With r²SCAN, we obtain for ZnAlF5 [No. 15] an atomic volume of 11.2 A^3/atom.
Calculations on Sr3BiN [No. 221] with r2SCAN+rVV10 yield a density of 5.74 g/cm³, a decomposition energy (negative if stable) of -173 meV atom⁻¹ and a cohesive energy of 3.75 eV per atom.
Calculations on BaOsF6 [R-3] with r²SCAN (remark: the magnetic order is undecided) yield a magnetization M of 0.25 Bohr magnetons per atom.
Calculations on LuTaO4 [I41/a] with r²SCAN yield a formation energy from the elements of -3.51 eV per atom.
With r²SCAN, we obtain for Na2Si2O5 (sodium disilicate) [No. 14] an atomic volume of 12.9 A^3/atom. Measurements on Na2Si2O5 (P21/c) find a volume of 12.80 Å³/atom (diffraction).
With r²SCAN, we obtain for BiCd2O2(PO4) [Cmc21] an atomic volume of 13.6 A^3/atom.
With VASP (PBE, initial state), we obtain for the H3C–Si(O)(O)–O–Si–H surface dimer under −1.5% strain a 2p core-level shift (CLS) of the right-hand silicon atom of 0.49 eV.
With r2SCAN+rVV10, we obtain for AlVO4 (aluminum vanadate) [No. 63] a magnetization M of 0.00 Bohr magnetons per atom.
With r2SCAN+rVV10, we obtain for demicheleite-(Br) (bismuth sulfobromide) a density of 6.50 g/cm³, a decomposition energy (negative if stable) of -41 meV atom⁻¹ and a cohesive energy of 3.02 eV per atom. In the lab, it shows a density of 6.83 g/cm³ (298 K, X-ray).
Calculations on AcNiGe2 [I41/amd] with r²SCAN yield a formation energy from the elements of -0.72 eV per atom.
With r²SCAN, we obtain for BaPd [No. 221] a calculated band gap of 0.00 eV.
Calculations on 500 °C-annealed ZnS with a ZnSe content of 15% and sodium doping of 10^16.4 cm⁻³ (growth conditions: 1000 °C, anion share 1, 10^−1 bar hydrogen) with our DFT code (r2SCAN) (remark: hydrogen from H2 or its compound with the anion, whichever gives it the lower chemical potential) yield a log₁₀ of the hole density in cm⁻³ of 17.09 and a supersaturation Δμ of -0.663 eV.
Calculations on DyCoSi3 [No. 187] with r²SCAN (remark: 4f moments left out) yield a magnetization M of 0.00 Bohr magnetons per atom.
With LDA, we obtain for Cu2Ta3PS4 [Pm] a magnetization M of 0.00 Bohr magnetons per atom.
With r2SCAN+rVV10, we obtain for Sn17BSe35F [No. 8] a formation energy from the elements of -0.45 eV per atom.
Calculations on the (110) surface of Y2NiPt [Fm-3m] (no spin) with r²SCAN yield an electron work function of 3.21 eV.
Calculations on a (10-12) slab of LiBaPt [No. 194] with GGA-PBE yield a specific surface energy of 0.49 J/m^2.
Calculations on LiTiO(PO4) (lithium titanyl phosphate) [No. 14] with r²SCAN yield an E_ST (electron) of 0.79 eV, a separation between the self-trapped electron level and the bottom of the conduction band of 1.76 eV and a Ti-centered electron polaron level depth of 1.76 eV.
With r2SCAN+rVV10, we obtain for BaCd2Sb2 [P-3m1] a formation energy from the elements of -0.68 eV per atom.
Calculations on In4As3P subjected to a strain of +0.5% with GGA-PBEsol yield a formation enthalpy from the binaries of 4.3 meV atom⁻¹.
Calculations on Ti3P-type Ta3Si with r²SCAN yield a magnetization M of 0.00 Bohr magnetons per atom.
With r²SCAN, we obtain for CdAl2Te4 [No. 121] an atomic volume of 32.8 A^3/atom.
Calculations on β-strontium uranate with r2SCAN+rVV10 yield a magnetization M of 0.00 Bohr magnetons per atom.
Calculations on Cu2O (dopant: Na, doping density: 10^18/cm³, growth: 1030 °C at anion share 0.8) with HSE06 defect energies in mass-action equilibrium yield a decimal logarithm of the compensation charge density in cm⁻³ of 15.05.
Calculations on a (201) slab of Ca2MgGa2 [No. 127] with RPBE yield an E_a(NH3(g) dissociative adsorption, RPBE) of 0.55 eV, a RPBE activation energy for NH3* dissociation of 1.16 eV, a RPBE transition-state energy for NH3 dissociation of 0.55 eV, an adsorption energy of intact NH3 (RPBE) of -0.62 eV and an E_ads(dissociated NH3, adjacent fragments, RPBE) of -0.63 eV.
With GGA-PBE, we obtain for CaAu [No. 11] a density of 7.64 g/cm³, a decomposition energy (negative if stable) of -42 meV atom⁻¹, a cohesive energy of 3.30 eV per atom and a N(E_F) of 0.45 per eV per atom.
Calculations on TiC on 1.8 nm HfO2 and 0.74 nm SiO2, oxygen plane with 1 N, contact plane with 4 Pt with our DFT code (LDA) yield a V_th of 0.161 V, a channel sheet carrier density of 8.05 10¹²/cm², an effective WF of 4.37 eV and a work per unit area to separate the interface into two free surfaces of 2.85 J/m^2.
With r2SCAN+rVV10, we obtain for Li4TiS4 [No. 82] an atomic volume of 19.8 A^3/atom.
With r2SCAN+rVV10, we obtain for Cs2Pd6Tl3Pb7 [No. 6] a formation energy from the elements of -0.23 eV per atom.
With r²SCAN, we obtain for K3GaV2O8 [No. 164] an E_ST (electron) of 0.83 eV and a separation between the self-trapped electron level and the bottom of the conduction band of 1.92 eV.
Calculations on threefold-coordinated oxygen vacancy adjacent to Ti in polar HfO2 at Δμ(O) = −4.5 eV with VASP (HSE06 single points, Freysoldt) yield an optical depth of the first trapped electron of 3.84 eV and a binding energy E_b of 0.463 eV.
With PET-MAD, on a structure that it relaxed and DFT didn't, we obtain for a (10-17) slab of Ti3B2C2 [No. 166] an E_ads(Cl) (MLIP relaxation and energy) of -2.14 eV, an E_ads(OH) from MLIP relaxation of -1.89 eV and a ΔE_ads(Cl) − ΔE_ads(OH) (MLIP energies, MLIP-relaxed geometry) of -0.24 eV.